- ordered PbSe0.25S0.75 (Pm-3m): PET-OMat-S (machine-learned potential) (remark: without LO-TO splitting) top zone-centre optical mode 98 cm^-1
- BiSbSeTe2 (P2/m): DFT (r2SCAN) (remark: doubtful: it includes the strain energy of another functional's geometry) total energy with respect to the P21/m-ordered phase 0.322 meV atom⁻¹
- VZr3N4 (Cmmm): DFT (PBE) theoretical density 6.890 g cm⁻³, mean distance to the closest neighbouring atom 2.237 Å, cell parameter a 6.327 Å, b 9.004 Å, unit-cell parameter c 3.221 Å, mean distance between the vanadium site and the 6 closest atoms 2.223 Å
- tetragonal rutile SnO2, -2% uniaxial strain along [001]: SevenNet-l3i5+D3(BJ) (machine-learned potential) average volume per atom 12.3 A^3/atom [experimental value: unstrained SnO2 (P42/mnm): volume = 11.91 Å³/atom (diffraction)]
- WSe2, sheet, +0.5% biaxial strain in its plane: GFN1-xTB (tight binding) (remark: without LO-TO splitting) top zone-centre optical mode 308 cm^-1
- clausthalite (PbSe), at 1 GPa: GW (G₀W₀@PBE) theoretical lowest direct bandgap 0.669 eV [experimental value: PbSe (rocksalt, Fm-3m) at ambient pressure: smallest direct gap = 0.29 eV (300 K, direct)]
- MoWS2Se2 (Cm), +1.6% uniaxial strain along [010], other dimensions held: GW (G₀W₀@PBE) theoretical energy gap 1.16 eV [experimental value: MoWS2Se2 (alloy, P63/mmc): optical gap = 1.74 eV (nanostructure, UV-Vis absorbance)]
- rock-salt CrN: DFT (PBE) (remark: not the ground state) net spin moment 1.23 Bohr magnetons per atom
- InAlAsSb (Pm), +0.75% uniaxial strain along [100]: B3PW91 (remark: doubtful: the run may have ended in a false, metastable or unconverged electronic or spin state) theoretical lowest direct bandgap 0.252 eV
- InSc6N7 (Immm), -4.5% uniaxial strain along [010]: DFT (PBE) tension-positive uniaxial stress -17.52 GPa
- ZnAl5O8 (F-43m), on the lattice of Fe5ZnO8: DFT (PBEsol) mean distance to the closest neighbouring atom 1.953 Å, average distance from the Al site to the atoms in its nearest-neighbour shell 1.977 Å
- AlZnV2 (P4/mmm): SevenNet-l3i5 (machine-learned potential) lowest zone-center optical phonon frequency (negative if imaginary) 144.2 cm^-1
- Pb3GeS4 (P4/mmm): DFT (PBEsol) formation energy from the elements -0.45 eV atom⁻¹
- rock-salt NbC: SCAN (remark: without LO-TO splitting) top zone-centre optical mode 520 cm^-1 [experimental value: zone-centre TO phonon = 17 THz (zone-centre optical mode, TO and LO not distinguished)]
- Sr2ZrSnO6 (P4/mmm): AM05 formation energy from the elements -2.81 eV atom⁻¹
- ordered W0.5Mo0.5O3 (Imma), +1.5% biaxial strain in the (001) plane: DFT (PBEsol) strain energy per atom 8.138 meV atom⁻¹, mean biaxial stress (tension positive) 6.499 GPa
- α-MnSO4, no spin: DFT (r2SCAN) average volume per atom 10.0 A^3/atom [experimental value: MnSO4 (Cmcm): volume = 12.09 Å³/atom (diffraction)]
- alpha-Zn3P2: HSE06@PBE theoretical lowest direct bandgap 1.034 eV [experimental value: band gap = 1.5 eV (300 K, direct)]
- VBiN2F2 (Cmmm), +2.25% shear strain between [001] and [100]: revTPSS net spin moment 0.20 Bohr magnetons per atom
- Al2GaAs3 (I-4m2), +1% biaxial strain in the (110) plane: GFN1-xTB (tight binding) average volume per atom 22.6 A^3/atom
- α-Ca, -3% uniaxial strain along [001]: RPBE average volume per atom 44.2 A^3/atom [experimental value: unstrained Ca (Fm-3m): volume = 43.34 Å³/atom (diffraction)]
- HfZrTi2S8 (Cmm2): hybrid DFT (HSE06) (remark: doubtful: the step to a band edge, which was taken from another method's bands, may not hold here) theoretical energy gap 0.77 eV
- ordered Mo0.5W0.5Te2 (C2/m): DFT (LDA) hole conductivity effective mass (directional harmonic mean) 1.334 m_0
- Ru2TaTi (P4/mmm), on the lattice of TiWRu2: DFT (PBEsol) theoretical energy gap 0.00 eV